Simulation summary

DFT (LDA) predicts that Mg₄GeSiO₈ in P3m1, No. 156 has a calculated band-gap energy of 3.98 eV.
DFT-PBEsol gives Rb₄PdPtC₄ in C2/m, No. 12 a calculated band-gap energy of 1.31 eV.
In the lab, unstrained SrCl2 (Fm-3m) shows a band gap of 7.5 eV. r²SCAN+D3(BJ)-ATM gives fluorite-type strontium dichloride (+2% (001) biaxial strain, out-of-plane dimension fixed) a calculated band-gap energy of 5.75 eV.
In the lab, CuInSe1.5S0.5 (alloy, I-42d) shows a band gap of 1.1 eV (film, 295 K, optical transmission). WC gives Cu₂In₂Se₃S in C2, No. 5 (under uniaxial strain of -0.8% in the [010] direction) (remark: doubtful: the gap is so narrow that the bands may be crossed or inverted) a calculated band-gap energy of 0.03 eV.
HSE06@PBE predicts that HfSi₃C₄ in P3m1, No. 156 has a calculated band-gap energy of 1.73 eV.
DFT-PBE gives CdHgZnS₃ in P3m1, No. 156 (+2% (0001) biaxial strain, out-of-plane dimension fixed) a calculated band-gap energy of 0.41 eV.
revTPSS gives NiAg₂Cu₄ in I4mm, No. 107 ((001)-plane biaxial strain: -4.5%) a calculated band-gap energy of 0.00 eV.
In the lab, BaMgF4 (Cmc21) shows an optical gap of 9.5 eV (absorption onset from transmission and excitation spectra). rev-vdW-DF2 predicts that BaMgF₄ (barium magnesium tetrafluoride) in R-3m, No. 166 has a calculated band-gap energy of 5.33 eV.
WC gives a 2D sheet of PbBi₂Se₄ (+1% in-plane uniaxial strain perpendicular to the shortest lattice vector) a calculated band-gap energy of 0.90 eV.
DFT-PBEsol gives stannite Cu₂HgSiTe₄ in I-42m, No. 121 (remark: doubtful: the gap is so narrow that the bands may be crossed or inverted) a calculated band-gap energy of 0.05 eV.
DFT-PBEsol predicts that B₂TaNbO₈ in I-4m2, No. 119 has a calculated band-gap energy of 3.12 eV.
Measurements on Ga3P2Sb (alloy, F-43m) find a band gap of 1.7 eV (film, spectroscopic ellipsometry). PBEsol0 predicts that Ga₃P₂Sb in I-4m2, No. 119 has a calculated band-gap energy of 1.84 eV.
In experiments on GaP0.75As0.25 (alloy, F-43m), the band gap is 2.12 eV (300 K, indirect, single-crystal epitaxial film, optical measurement). SCAN predicts that Ga4P3As in Amm2 has a calculated band-gap energy of 1.57 eV.
DFT-r2SCAN predicts that Na₇AgB₄O₁₀ in P1, No. 1 has a calculated band-gap energy of 3.17 eV.
DFT-PBEsol gives MgCdZn₂S₄ in Amm2, No. 38 (+3.6% (010) biaxial strain, out-of-plane dimension fixed) a calculated band-gap energy of 1.53 eV.
As measured, PbBr2 (Pnma) has a band gap of 4.1 eV (8 K, two-photon excitation spectroscopy). PBE0@PBE gives PbBr2 in Cmce (remark: doubtful: a label or description may not fit the structure that was computed) a calculated band-gap energy of 4.02 eV.